Crystal & Symmetry & Method & Remark & Atomic volume [Å^3/atom] & lab value \\
\hline
trigonal AsSeCl & P3m1 & r²SCAN+D3(BJ) & - & 23.9 & - \\
orthorhombic MgHg$_{2}$SSe$_{2}$ & Cmc2$_{1}$ & HSE06 & - & 27.1 & - \\
CdHgS2 & P-4m2 & Stillinger-Weber (force field) & - & 25.0 & - \\
Co6HfTi2Si6 & Fmmm & SevenNet-0 (machine-learned potential) & - & 13.0 & - \\
Co2Ru4Ge2Si & Amm2 & HSE06 & doubtful: the cell isn't fully relaxed & 13.3 & - \\
δ-tungsten mononitride & P$\bar{6}$m2 & SevenNet-l3i5 (machine-learned potential) & - & 10.4 & volume = 10.23 Å³/atom (diffraction) \\
tetragonal BaSr$_{3}$Sb$_{2}$O & I4mm & r2SCAN & - & 32.1 & - \\
monoclinic Cd$_{2}$Zn$_{3}$Se$_{2}$Te$_{3}$ & Cm & PET-OMat-S (machine-learned potential) & - & 29.6 & - \\
monoclinic AlGa$_{3}$S$_{4}$Se$_{2}$ & Cm & PET-OMat-S (machine-learned potential) & - & 25.7 & - \\
orthorhombic HfTa$_{2}$Co$_{4}$Ge$_{2}$Si$_{2}$ & Immm & PET-OMat-S (machine-learned potential) & - & 13.7 & - \\
Ni2Cu3Al4In & Cm & r2SCAN & - & 14.0 & - \\
monoclinic Al$_{2}$InGa$_{5}$As$_{7}$Sb & Pm & r2SCAN & - & 24.2 & - \\